{"formula": "SrBaF2Cl2", "sg": "Imma", "xc": "SevenNet-l3i5 (machine-learned potential)", "volume per atom [Å^3/atom]": 22.5}
{"formula": "GaCsS2-mC16", "xc": "MACE-MPA-0+D3(BJ) (machine-learned potential)", "volume per atom [Å^3/atom]": 30.7, "measured": "volume = 30.83 Å³/atom (diffraction)"}
{"formula": "InPN2O", "sg": "Cm", "xc": "SevenNet-l3i5 (machine-learned potential)", "volume per atom [Å^3/atom]": 13.7}
{"formula": "Ti4Nb2C3N3", "sg": "Pm", "xc": "DFT-PBE", "volume per atom [Å^3/atom]": 10.4}
{"formula": "Ta3B2Si", "sg": "C2/m", "xc": "PET-MAD-S 1.6 (machine-learned potential)", "volume per atom [Å^3/atom]": 13.6}
{"formula": "Ga3AsN2", "sg": "I-4m2", "xc": "MACE-MPA-0 (machine-learned potential)", "remark": "doubtful: it relaxed to a cell whose proportions differ from the given one's by over 8%", "volume per atom [Å^3/atom]": 15.0}
{"formula": "alpha-cristobalite SiO2", "xc": "SevenNet-l3i5+D3(BJ) (machine-learned potential)", "volume per atom [Å^3/atom]": 14.0, "measured": "volume = 14.40 Å³/atom (338 K, diffraction)"}
{"formula": "ScAlN2", "sg": "R-3m", "xc": "DFT-PBEsol", "volume per atom [Å^3/atom]": 9.7}